At the LDA level, V$_{5}$B$_{2}$Si T2 phase (biaxially strained by +2% in the (001) plane) shows a volume of 11.0 Å³ per atom. In the lab, unstrained V5B2Si (I4/mcm) shows a volume of 11.38 Å³/atom (diffraction). According to vdW-DF-cx, MgIn3 in Pm-3m has a volume of 24.6 Å³ per atom. According to PET-MAD-S 1.6 (machine-learned potential), ordered Cd$_{0.5}$Zn$_{0.5}$S in R3m, no. 160 has a volume of 22.4 Å³ per atom. According to SevenNet-0 (machine-learned potential), Mo$_{4}$MnFeB$_{4}$ in P4/m, no. 83 (biaxially strained by +1% in the (001) plane) has a volume of 10.6 Å³ per atom. At the CHGNet 0.3.0+D3(BJ) (machine-learned potential) level, ordered W$_{0.75}$Mo$_{0.25}$Se$_{2}$ in Imm2, no. 44 (biaxially strained by -0.5% in the (001) plane) shows a volume of 19.8 Å³ per atom. At the GGA-PBE level, sinoite (disilicon dinitride oxide) (biaxially strained by -2.4% in the (001) plane) shows a volume of 11.7 Å³ per atom. Measurements on unstrained Si2N2O (Cmc21) find a volume of 11.81 Å³/atom (diffraction). At the PBE+D3(BJ) level, Sr$_{2}$CuO$_{2}$Br$_{2}$ in I4/mmm, no. 139 (biaxially strained by +1.2% in the (100) plane) shows a volume of 19.8 Å³ per atom. When unstrained Sr2CuO2Br2 (I4/mmm) is measured, the volume is 19.50 Å³/atom (diffraction). At the r²SCAN level, zinc silicon phosphide in Pmn2$_{1}$, no. 31 shows a volume of 19.1 Å³ per atom. According to PBE+D3(BJ), ordered GaTe$_{0.125}$Se$_{0.875}$ in P3m1, no. 156 has a volume of 25.3 Å³ per atom. At the LDA level, Pb$_{2}$Zr$_{2}$N$_{3}$F$_{3}$ in Pmmm, no. 47 shows a volume of 14.4 Å³ per atom. According to PBE+D3(BJ), Hg$_{2}$PI in R3m, no. 160 (-1.2% strain applied along the [11$\bar{2}$0] axis) has a volume of 31.7 Å³ per atom. At the GGA-PBEsol level, MgSnP$_{2}$ in Ima2, no. 46 shows a volume of 21.1 Å³ per atom. According to PET-OMat-S (machine-learned potential), K$_{5}$NaSe$_{3}$ in P$\bar{6}$2m, no. 189 has a volume of 37.8 Å³ per atom. At the EDIP (force field) level, 21R-SiC in R3m (+3.6% biaxial strain in the (0001) plane) shows a volume of 10.9 Å³ per atom. Experiment gives unstrained SiC (P3m1) a volume of 10.34 Å³/atom (diffraction). According to GGA-PBEsol, barium hydride in P4$_{2}$/mnm, no. 136 has a volume of 24.2 Å³ per atom. Measurements on BaH2 (Pnma) find a volume of 18.54 Å³/atom (diffraction). According to MACE-MPA-0 (machine-learned potential), Fe2O3 in R-3c has a volume of 10.9 Å³ per atom. Experimentally, Fe2O3 (R-3c) has a volume of 10.09 Å³/atom (diffraction). At the PW91 level, In$_{2}$NAs in Pmn2$_{1}$, no. 31 (biaxially strained by +1.2% in the (001) plane) shows a volume of 22.1 Å³ per atom. At the GGA-PBEsol level, HfTaAlC in P-3m1 shows a volume of 15.2 Å³ per atom. According to SevenNet-l3i5 (machine-learned potential), zinc-blende cadmium sulphide in F$\bar{4}$3m, no. 216 (+1% strain applied along the [111] axis) has a volume of 26.3 Å³ per atom. In experiments on unstrained CdS (F-43m), the volume is 24.81 Å³/atom (diffraction). At the GGA-PBEsol level, Sc2YGaSiO8 in Cm shows a volume of 11.6 Å³ per atom. At the LDA level, Mg2ScTa in Pmm2 (+1.6% biaxial strain in the (001) plane) shows a volume of 19.7 Å³ per atom. At the PBE+D3(BJ) level, zinc-blende gallium(III) nitride in F$\bar{4}$3m, no. 216 shows a volume of 11.7 Å³ per atom. Measurements on GaN (P63mc) find a volume of 11.52 Å³/atom (diffraction). According to r2SCAN+D3(BJ)-ATM, Ta$_{2}$SbAsS$_{10}$ in Pm, no. 6 (P = 10 GPa) has a volume of 18.3 Å³ per atom. At the GGA-PBE level, ordered In$_{0.25}$Ga$_{0.75}$Sb in P3m1, no. 156 shows a volume of 31.6 Å³ per atom.